an independent-particle absorption spectrum (r²SCAN, shifted to HSE06's gap) gives SbPSe3 in P3 (gap: HSE06, wavelength: 589, thickness: 50) a calculated absorption onset relative to the band gap of 0.11 eV, a real part of the complex refractive index at 589 nm of 3.95 and a Δn(589 nm) of 0.268. r²SCAN gives rock-salt MgS in Fm-3m (element: Mg) a mean Mg 2p3/2 core-level shift due to screening of 1.53 eV. HSE06 gives KAg(CN)2 in P-31c (remark: without LO-TO splitting) a top zone-centre optical mode of 2249 cm-1. When it is measured, the highest zone-centre phonon is 2159 cm⁻¹ (single crystal, 295 K, Raman). r²SCAN gives CsCaBr3 in Pnma a r2SCAN electronic dielectric constant of 2.92. PBEsol gives CsFe2As2 in I4/mmm a density of 6.27 g/cc and a DOS at EF of 0.51 per eV per atom. r²SCAN predicts that ThRhSi in P-6m2 has a net magnetic moment μ of 0.00 μB per atom. r²SCAN gives Sr2PdTiO6 in R-3 a high-frequency dielectric constant of 5.91, a frequency of the lowest-lying optical mode of 9 cm-1, a highest zone-centre vibrational frequency including the LO shift of 823 cm-1, a maximum refractive index n over all polarization directions of 2.59 and a max. principal BEC of Ti of 8.29 e. HSE06 gives Rb2TeSe4 in C2/m a calculated minimum vertical gap between the valence and conduction bands of 1.79 eV. r²SCAN predicts that MoTc in Pm-3m has a net magnetic moment μ of 0.00 μB per atom. PBE gives Au3Tl2Bi in P-6m2 a net magnetic moment μ of 0.00 μB per atom. r²SCAN predicts that LaAgO2 in I4_1/amd has a density of 6.91 g/cc, a signed distance to the hull of all other phases (positive above) of 88 meV per atom and a crystal binding energy relative to isolated atoms of 5.42 eV per atom. r²SCAN+rVV10 predicts that In2Te3Se2 in C2/m has a DOS effective mass of electrons mde of 0.25 mₑ, an effective electron mass mn* in the direction of lowest mass of 0.16 mₑ, a maximum directional electron effective mass of 0.36 mₑ, a vertical energy gap from the conduction band edge to the next band up of 0.57 eV, a hole density-of-states effective mass of 1.23 mₑ and a smallest principal effective mass of holes of 0.26 mₑ. r²SCAN predicts that elpasolite Cs2NaLuF6 has a density of 5.32 g/cc, a signed distance to the hull of all other phases (positive above) of -32 meV per atom and a crystal binding energy relative to isolated atoms of 4.79 eV per atom. r²SCAN+rVV10 predicts that Tl3HgBr5 in P4/mmm (remark: without LO-TO splitting) has a top zone-centre optical mode of 204 cm-1. PBEsol gives Li2AuTe in Fm-3m a formation energy per atom of -0.58 eV per atom. r²SCAN+rVV10 gives Pb4Te3Se in Pm-3m a formation energy per atom of -0.51 eV per atom. r²SCAN+rVV10 predicts that Li4SrP2 in R-3m has a calculated Kane energy at the minimum direct band gap of 0.37 eV and a calculated absorption onset relative to the band gap of 1.10 eV. r²SCAN predicts that orthorhombic LuAlO3 (temperature: 300) has a r2SCAN Boltzmann-transport lattice thermal conductivity κl along the best-conducting direction at room temperature of 11.83 W/m·K, a Tr(κL)/3 of the isotopically pure material at room temperature (BTE, r2SCAN functional) of 11.23 W/m·K, a four-phonon (4ph) share of scattering among the phonons responsible for heat transport at room temperature from the Peierls–Boltzmann equation in r2SCAN of 5 % and a phonon mean free path at which the normalized cumulative κL reaches 0.5 (BTE with r2SCAN, T = 300 K) of 93.0 nm. r²SCAN+rVV10 gives RbInTe2 in I4/mcm a net magnetic moment μ of 0.00 μB per atom. r²SCAN predicts that MnPdGe in P-62m has a density of 8.42 g/cc, a signed distance to the hull of all other phases (positive above) of -28 meV per atom, a crystal binding energy relative to isolated atoms of 4.14 eV per atom and a DOS at EF of 0.41 per eV per atom. r²SCAN gives ThHg2 in P6/mmm a calculated E_gap of 0.00 eV. phonons alone in r²SCAN, at 300 K gives Y3AlN in Pm-3m a mean free path of conduction electrons at room temperature with the r2SCAN meta-GGA of 9.1 nm. PBEsol gives NaPd3Si2(1 0 1) surface in Imma a surface energy per unit area of 1.33 J/m^2. r²SCAN+rVV10 gives Rb2RhCl4F in P4/mmm a calculated Kane energy at the minimum direct band gap of 0.00 eV.